Simulation summary

| Formula | Symmetry | Functional | Calculated density [g/cm³] | Mean nearest-neighbour distance [Å] | Lattice constant a [Å] | Lattice parameter b [Å] | Unit-cell edge length c [Å] | avg. distance from Si to its 3 NNs [Å] | expt. |
|---|---|---|---|---|---|---|---|---|---|
| Li$_{2}$La$_{2}$Si$_{3}$ | Cmcm | PBEsol | 4.397 | 2.688 | 4.468 | 18.63 | 6.823 | 2.517 | a = 4.5, b = 18.803, c = 6.896 Å (X-ray diffraction, on the paper's own axes) |